In2TiSe3 (space group #11), on the lattice of In2HfSe3
functional: rev-vdW-DF2
remark: doubtful: the gap is so narrow that the bands may be crossed or inverted
computed Eg (direct): 0.083 eV

nitronium nitrate (nitric anhydride) (space group #194), at 0.5 GPa
functional: DD-RSH-CAM
computed Eg (direct): 6.150 eV

zircon scandium orthovanadate, -1.5% biaxial strain in the (110) plane
functional: hybrid DFT (HSE06)
computed Eg (direct): 4.291 eV
E_strain: 4.054 meV/atom
mean in-plane stress (negative in compression): -3.556 GPa
experiment: unstrained ScVO4 (I41/amd): optical gap = 3.49 eV (77 K, lowest band of the luminescence excitation spectrum)

ZnMgAsO4F (space group #15)
functional: B3LYP
computed Eg (direct): 5.023 eV

AgS2TaO7 (space group #63), +1.6% biaxial strain in the (100) plane, other dimensions held
functional: SCAN+rVV10
computed Eg (direct): 2.581 eV

C14H8Se2 (space group P21/c), +1% biaxial strain in the (100) plane
functional: GW (G₀W₀@r2SCAN)
computed Eg (direct): 4.205 eV

chalcopyrite copper gallium ditelluride, +1.5% uniaxial strain along [100]
functional: hybrid DFT (HSE06)
computed Eg (direct): 1.292 eV
directionally averaged hole effective mass (harmonic mean): 0.212 m₀
E_strain: 0.934 meV/atom
axial stress under uniaxial loading (tensile positive): 0.728 GPa
experiment: CuGaTe2 (I-42d): hole mass = 0.65 m_e (powder, doped, 300 K, density-of-states mass from measured Seebeck and Hall data); unstrained CuGaTe2 (chalcopyrite, I-42d): band gap = 1.23 eV

C4H5N3O5 (space group #2), -1.2% biaxial strain in the (001) plane
functional: r2SCAN+D4
computed Eg (direct): 2.859 eV

YbFCl (space group #129)
functional: hybrid DFT (HSE06)
remark: doubtful: two programs disagree under PBEsol; 4f levels left out
computed Eg (direct): 7.473 eV

Li2Ga2Se3Te (space group C2), on the lattice of Li2Ga2S3Te
functional: RS-DDH
computed Eg (direct): 3.149 eV

MnBGe (space group #11)
functional: hybrid DFT (HSE06)
remark: doubtful
computed Eg (direct): 0.640 eV

C6H6In2Br2Se4 (space group #2), at 1 GPa
functional: r2SCAN+D3(BJ)
computed Eg (direct): 3.133 eV

Na4CdAs2 (space group R-3m)
functional: DFT-PBEsol
computed Eg (direct): 0.584 eV

C6HF5O (space group #9), -3% uniaxial strain along [100], other dimensions held
functional: PBEsol0
computed Eg (direct): 5.005 eV

LiTaO3 (space group P4/mbm)
functional: DFT-PBEsol
computed Eg (direct): 2.666 eV
experiment: LiTaO3 (R3c): smallest direct gap = 4.9 eV (298 K)

Tl3NbO4 (space group I-42m)
functional: DD-r2SCANH
computed Eg (direct): 3.754 eV

RbTe (space group #189), at 2 GPa
functional: hybrid DFT (HSE06)
computed Eg (direct): 1.769 eV
directionally averaged hole effective mass (harmonic mean): 1.116 m₀

ytterbium oxide chloride (space group #166), -1% uniaxial strain along [11-20]
functional: HSE06+D3
remark: 4f levels left out
computed Eg (direct): 6.504 eV
directionally averaged hole effective mass (harmonic mean): 2.020 m₀
E_strain: 0.743 meV/atom
axial stress under uniaxial loading (tensile positive): -1.281 GPa

elemental fluorine (space group #87), at 8 GPa
functional: DSH
computed Eg (direct): 11.60 eV

In2S3 (space group R-3c), +3.6% shear strain between [11-20] and [1-100]
functional: DFT-PBEsol
computed Eg (direct): 0.628 eV
experiment: unstrained In2S3 (β, I41/amd): smallest direct gap = 2.03 eV (300 K, optical)

SiI3At (space group #31), at 6 GPa
functional: HSE06+D3
computed Eg (direct): 1.972 eV
directionally averaged hole effective mass (harmonic mean): 0.591 m₀

Mg2STe (space group I-42d)
functional: HLE17
computed Eg (direct): 3.381 eV

Ba2TlNbO6 (space group #225)
functional: hybrid DFT (HSE06)
computed Eg (direct): 4.077 eV
energy relative to the I4/m phase: 2.71 meV/atom

MgZnSeTe (space group #160)
functional: GW (G₀W₀@r2SCAN)
computed Eg (direct): 1.955 eV